According to DFT-r2SCAN, trigonal Ti<sub>5</sub>NbN<sub>6</sub> in P-3m1 (+2.25% uniaxial deformation along [1-100]) has a lattice constant a of 3.057 Å, a cell parameter along the c axis of 14.78 Å, a theoretical density of 5.857 g/cm^3, an average nearest-neighbour interatomic distance of 2.125 Å, a shortest Ti–X distance (X in the first shell) of 2.107 Å and a largest Ti–ligand distance in the first coordination shell of 2.156 Å. According to DFT-PBEsol, cubic PdTe<sub>2</sub> in Pa-3 (under an applied pressure of 1 GPa) has a lattice constant a of 6.574 Å, a theoretical density of 8.454 g/cm^3, an average nearest-neighbour interatomic distance of 2.715 Å, a shortest Te–X distance (X in the first shell) of 2.715 Å, a largest Te–ligand distance in the first coordination shell of 2.971 Å and a ΔV/V<sub>0</sub> of -1.051 %. As measured, PdTe2 (CdI2 type, P-3m1) at ambient pressure has a density of 8.29 g/cm³ (polycrystal). At the DFT-PBEsol level, monoclinic Ti<sub>3</sub>PtSi<sub>4</sub> in Pm shows a lattice constant a of 4.922 Å, a unit-cell parameter b of 3.716 Å, a cell parameter along the c axis of 6.332 Å, a theoretical density of 6.469 g/cm^3, an average nearest-neighbour interatomic distance of 2.463 Å and a β (conventional cell) of 91.59 °. At the DFT-PBEsol level, hexagonal Fe<sub>3</sub>TlTe<sub>3</sub> in P6<sub>3</sub>/m shows a lattice constant a of 9.186 Å, a cell parameter along the c axis of 4.146 Å, a theoretical density of 8.274 g/cm^3, an average nearest-neighbour interatomic distance of 2.670 Å, a shortest Tl–X distance (X in the first shell) of 3.389 Å and a largest Tl–ligand distance in the first coordination shell of 3.462 Å. Experimentally, it has a = 9.35, c = 4.223 Å (diffraction). At the DFT-PBE level, tetragonal Al<sub>2</sub>MnCu in P4/mmm shows a lattice constant a of 2.811 Å, a cell parameter along the c axis of 6.695 Å, a theoretical density of 5.414 g/cm^3 and an average nearest-neighbour interatomic distance of 2.594 Å. According to DFT-PBE, hexagonal Cr<sub>2</sub>Ru<sub>3</sub>Si in P6<sub>3</sub>/mmc has a lattice constant a of 5.233 Å and a cell parameter along the c axis of 7.101 Å. At the DFT-PBE level, monoclinic PdCu<sub>5</sub> in C2/m (+1.6% (010) biaxial strain) shows a lattice constant a of 13.59 Å, a unit-cell parameter b of 2.644 Å, a cell parameter along the c axis of 4.549 Å, a theoretical density of 9.071 g/cm^3, an average nearest-neighbour interatomic distance of 2.593 Å and a shortest Pd–X distance (X in the first shell) of 2.631 Å. According to DFT-r2SCAN, tetragonal Mo<sub>2</sub>B in I4/mcm (+2% (001) biaxial strain) has a lattice constant a of 5.656 Å, a cell parameter along the c axis of 4.676 Å, a theoretical density of 9.000 g/cm^3, an average nearest-neighbour interatomic distance of 2.382 Å, a shortest Mo–X distance (X in the first shell) of 2.404 Å and a largest Mo–ligand distance in the first coordination shell of 3.025 Å. As measured, unstrained Mo2B (CuAl2 type, I4/mcm) has a = 5.543, c = 4.735 Å and a density of 9.31 g/cm³ (X-ray density). According to DFT-PBE, cubic Mo in Fm-3m has a lattice constant a of 4.001 Å, a theoretical density of 9.950 g/cm^3 and an average nearest-neighbour interatomic distance of 2.829 Å. Experimentally, Mo (cubic, Im-3m) has a density of 10.2 g/cm³. At the DFT-PBEsol level, AuCu2I3 in P3m1 (+2.4% uniaxial strain along [11-20]) shows a lattice constant a of 4.277 Å, a cell parameter along the c axis of 21.43 Å, a theoretical density of 6.775 g/cm^3, an average nearest-neighbour interatomic distance of 2.612 Å, a shortest I–X distance (X in the first shell) of 2.580 Å and a largest I–ligand distance in the first coordination shell of 2.800 Å. At the DFT-PBE level, rhombohedral Mg<sub>2</sub>PCl in R3m (-2.4% (0001) biaxial strain) shows a lattice constant a of 4.149 Å, a cell parameter along the c axis of 20.48 Å, a theoretical density of 1.877 g/cm^3, an average nearest-neighbour interatomic distance of 2.450 Å, a shortest P–X distance (X in the first shell) of 2.375 Å and a largest P–ligand distance in the first coordination shell of 2.419 Å. According to DFT-PBEsol, tetragonal FeMnCdPb in P4mm (under an applied pressure of 1.5 GPa) has a lattice constant a of 3.382 Å, a cell parameter along the c axis of 5.976 Å, a theoretical density of 10.46 g/cm^3, an average nearest-neighbour interatomic distance of 2.794 Å, a shortest Pb–X distance (X in the first shell) of 2.818 Å and a largest Pb–ligand distance in the first coordination shell of 3.382 Å. At the DFT-PBE level, hexagonal Sm<sub>4</sub>Fe<sub>5</sub>Ni<sub>3</sub> in P6<sub>3</sub>/mmc shows a lattice constant a of 5.243 Å and a cell parameter along the c axis of 16.59 Å. At the DFT-PBE level, Y2RuAlO6 in Fm-3m (at 20 GPa) shows a lattice constant a of 7.421 Å, a theoretical density of 6.530 g/cm^3, an average nearest-neighbour interatomic distance of 1.968 Å and an average Ru-site bond length (6 nearest neighbors) of 1.923 Å. According to DFT-PBE, hexagonal PdNiAs in P-62m has a lattice constant a of 6.240 Å, a cell parameter along the c axis of 3.783 Å, a theoretical density of 9.374 g/cm^3, an average nearest-neighbour interatomic distance of 2.447 Å, a shortest Pd–X distance (X in the first shell) of 2.550 Å and a largest Pd–ligand distance in the first coordination shell of 3.272 Å. Measurements on PdNiAs (majakite) find a density of 10.42 g/cm³ (X-ray density). According to DFT-PBE, TiSiC2 in P63mc (-4.5% uniaxial strain along [1-100]) has a lattice constant a of 3.139 Å, a cell parameter along the c axis of 10.56 Å, a theoretical density of 3.583 g/cm^3, an average nearest-neighbour interatomic distance of 1.908 Å, a shortest C–X distance (X in the first shell) of 1.888 Å and a largest C–ligand distance in the first coordination shell of 2.120 Å. At the DFT-r2SCAN level, tetragonal Ba<sub>2</sub>BiNbO<sub>6</sub> in I4/m shows a lattice constant a of 6.028 Å, a cell parameter along the c axis of 8.677 Å, a theoretical density of 7.084 g/cm^3 and an average nearest-neighbour interatomic distance of 2.188 Å. At the DFT-PBEsol level, orthorhombic HfSn<sub>3</sub>Se<sub>8</sub> in Cmmm (under an applied pressure of 1 GPa) shows a lattice constant a of 10.29 Å, a unit-cell parameter b of 11.17 Å, a cell parameter along the c axis of 5.181 Å, a theoretical density of 6.507 g/cm^3, an average nearest-neighbour interatomic distance of 2.774 Å and a shortest Se–X distance (X in the first shell) of 2.611 Å. According to DFT-PBEsol, hexagonal LaPd<sub>2</sub> in P6/mmm (+2% (0001) biaxial strain) has a lattice constant a of 4.573 Å, a cell parameter along the c axis of 3.640 Å, a theoretical density of 8.861 g/cm^3, an average nearest-neighbour interatomic distance of 2.829 Å, a shortest La–X distance (X in the first shell) of 3.207 Å and a largest La–ligand distance in the first coordination shell of 3.207 Å. At the DFT-r2SCAN level, tetragonal LaPbAlNbO<sub>6</sub> in I-4m2 shows a lattice constant a of 5.549 Å, a cell parameter along the c axis of 7.852 Å, a theoretical density of 7.720 g/cm^3 and an average nearest-neighbour interatomic distance of 2.088 Å. At the DFT-PBEsol level, monoclinic Cs<sub>2</sub>HgCl<sub>4</sub> in P2<sub>1</sub> (-0.8% (010) biaxial strain) shows a lattice constant a of 7.369 Å, a unit-cell parameter b of 7.404 Å, a cell parameter along the c axis of 9.641 Å, a theoretical density of 4.077 g/cm^3, an average nearest-neighbour interatomic distance of 2.750 Å and a shortest Cs–X distance (X in the first shell) of 3.397 Å. According to DFT (LDA), Rh2NiCu in Cm (-1.5% uniaxial strain along [100]) has a lattice constant a of 9.256 Å, a unit-cell parameter b of 2.640 Å, a cell parameter along the c axis of 4.370 Å, a theoretical density of 11.36 g/cm^3, an average nearest-neighbour interatomic distance of 2.505 Å and a shortest Cu–X distance (X in the first shell) of 2.493 Å. According to DFT-PBEsol, tetragonal RhCuAl<sub>4</sub> in P4/mmm (under an applied pressure of 3 GPa) has a lattice constant a of 4.197 Å, a cell parameter along the c axis of 5.426 Å, a theoretical density of 4.767 g/cm^3, an average nearest-neighbour interatomic distance of 2.498 Å, a shortest Al–X distance (X in the first shell) of 2.497 Å and a largest Al–ligand distance in the first coordination shell of 2.968 Å. According to DFT-PBE, orthorhombic VCo<sub>2</sub>NiSi<sub>2</sub> in Pmc2<sub>1</sub> has a lattice constant a of 3.588 Å, a unit-cell parameter b of 6.770 Å, a cell parameter along the c axis of 5.833 Å, a theoretical density of 6.650 g/cm^3, an average nearest-neighbour interatomic distance of 2.302 Å and a shortest Co–X distance (X in the first shell) of 2.203 Å. At the DFT-r2SCAN level, AuPb2Sn2 in Ccc2 shows a lattice constant a of 6.748 Å, a unit-cell parameter b of 12.08 Å, a cell parameter along the c axis of 6.742 Å, a theoretical density of 10.26 g/cm^3, an average nearest-neighbour interatomic distance of 2.928 Å and a shortest Au–X distance (X in the first shell) of 2.874 Å. According to DFT-r2SCAN, orthorhombic ordered In<sub>0.25</sub>Ga<sub>0.5</sub>Al<sub>0.25</sub>Sb in Pmm2 (-1% uniaxial deformation along [100]) has a lattice constant a of 4.372 Å, a unit-cell parameter b of 4.421 Å, a cell parameter along the c axis of 12.56 Å, a theoretical density of 5.256 g/cm^3, an average nearest-neighbour interatomic distance of 2.683 Å and a shortest In–X distance (X in the first shell) of 2.798 Å. At the DFT-r2SCAN level, SrCu2Ga in R-3m (+1% uniaxial strain along [0001]) shows a lattice constant a of 4.244 Å, a cell parameter along the c axis of 16.11 Å, a theoretical density of 5.639 g/cm^3, an average nearest-neighbour interatomic distance of 2.613 Å, a shortest Cu–X distance (X in the first shell) of 2.474 Å and a largest Cu–ligand distance in the first coordination shell of 2.545 Å. Experimentally, unstrained SrCu2Ga (R-3m) has a = 4.271, c = 15.925 Å (diffraction). According to DFT-PBE, tetragonal YCd<sub>4</sub>SbO<sub>4</sub> in P4/mmm (under an applied pressure of 7.5 GPa) has a lattice constant a of 4.644 Å, a cell parameter along the c axis of 7.880 Å, a theoretical density of 7.078 g/cm^3, an average nearest-neighbour interatomic distance of 2.298 Å, a shortest Sb–X distance (X in the first shell) of 2.874 Å and a largest Sb–ligand distance in the first coordination shell of 2.874 Å. At the DFT-r2SCAN level, WTaCSi in R3m shows a lattice constant a of 3.105 Å, a cell parameter along the c axis of 19.47 Å, a theoretical density of 12.40 g/cm^3 and an average nearest-neighbour interatomic distance of 2.272 Å. According to DFT-PBEsol, monoclinic LaScTiBiO<sub>6</sub> in Pm has a lattice constant a of 5.191 Å, a unit-cell parameter b of 3.515 Å, a cell parameter along the c axis of 7.710 Å, a theoretical density of 6.335 g/cm^3, an average nearest-neighbour interatomic distance of 1.998 Å and a β (conventional cell) of 90.20 °. According to DFT-PBE, cubic Ni<sub>2</sub>Zn<sub>3</sub>Si in Fd-3m (under an applied pressure of 3 GPa) has a lattice constant a of 10.66 Å, a theoretical density of 7.498 g/cm^3, an average nearest-neighbour interatomic distance of 2.402 Å, a shortest Zn–X distance (X in the first shell) of 2.478 Å, a largest Zn–ligand distance in the first coordination shell of 2.831 Å and a ΔV/V<sub>0</sub> of -2.138 %. Experiment gives Ni2Zn3Si (eta (unfilled Ti2Ni type), Fd-3m) at ambient pressure a = 10.718 Å. At the DFT-PBE level, ZrNiB in Pmmn shows a lattice constant a of 3.419 Å, a unit-cell parameter b of 17.72 Å and a cell parameter along the c axis of 6.113 Å.